Simulation summary

Crystal & Space group & Method & Mean atomic volume [A^3/atom] & measured \\
\hline
potassium silver gold sulfide (K2AgAuS2) & Amm2 & GGA-PBEsol & 24.5 & - \\
Co3Cu2NiAl6 & Pm & SG4 & 11.9 & - \\
AgSnSb & P3m1 & optB88-vdW & 26.0 & - \\
yttrium gallium oxide (Y3GaO) & Cmcm & r²SCAN+rVV10 & 20.9 & - \\
body-centered cubic Na & - & EAM (force field) & 39.5 & volume 37.98 Å³/atom (78 K, diffraction) \\
Zn3HgGe2Te8 & C2 & r²SCAN & 31.2 & - \\
NaMg2AlSeS3 & Cm & PET-MAD-S 1.6 (machine-learned potential) & 23.6 & - \\
Zr3MoZn2 intermetallic & Cmmm & AM05 & 17.9 & - \\